Simulation summary

With HSE06@PBE, we obtain for a freestanding sheet of GeAsSe (ΔL/L0 = +2% along the in-plane direction orthogonal to a shortest lattice vector, other dimensions clamped) a calculated minimum direct band gap of 2.437 eV.
As measured, TiO2 (anatase, I41/amd) has a smallest direct gap of 3.5 eV. With LDA, we obtain for cubic titanium dioxide [Fm-3m, no. 225] a calculated minimum direct band gap of 1.829 eV.
In experiments on AlGa2N3 (alloy, P63mc), the band gap is 4.09 eV (film, photoluminescence peak). Calculations on AlGa2N3 [P3m1, no. 156] (at 16 gigapascals) with GGA-PBE yield a calculated minimum direct band gap of 2.844 eV.
With HSE06@PBE, we obtain for ordered Hf0.25Zr0.75O2 [I-42m, no. 121] a calculated minimum direct band gap of 6.230 eV.
Calculations on PbSbS2Br [C2/m, no. 12] (under uniaxial strain of +1% in the [100] direction) with WC yield a calculated minimum direct band gap of 1.263 eV.
With r²SCAN, we obtain for ZrGeSi2O8 [P2/m, no. 10] ((100) biaxial strain, ε = -1%) a calculated minimum direct band gap of 1.918 eV.
Calculations on SnTiBa2O6 [P4/mmm, no. 123] with GGA-PBE yield a calculated minimum direct band gap of 2.118 eV.
As measured, AgAlSe2 (I-42d) at ambient pressure has a band gap of 2.55 eV. With GGA-PBE, we obtain for chalcopyrite AgAlSe2 [I-42d] (at 1.5 GPa) a calculated minimum direct band gap of 1.183 eV.
Calculations on Cd3SeTe2 [P3m1, no. 156] (P3m1 ordering, 17% unlike pairs) with HSE06@PBE yield a calculated minimum direct band gap of 1.047 eV.
In the lab, In0.5Ga0.5N (alloy, wurtzite, P63mc) shows a band gap of 1.75 eV (film, 295 K, optical absorption). With r²SCAN, we obtain for InGaN2 [P3m1] (+1.5% biaxial strain in the (10-10) plane) a calculated minimum direct band gap of 0.357 eV.
Calculations on Ge2Sb2S5 [Cm, no. 8] (under uniaxial strain of +0.8% in the [001] direction) with r²SCAN (remark: doubtful: the cells may differ in a second way, such as a distortion that only some of them made, so their differences needn't come from the stated change) yield a calculated minimum direct band gap of 0.414 eV.
Calculations on AlLuSc2O6 [P-6m2, no. 187] (at 6 gigapascals) with GGA-PBEsol yield a calculated minimum direct band gap of 3.583 eV.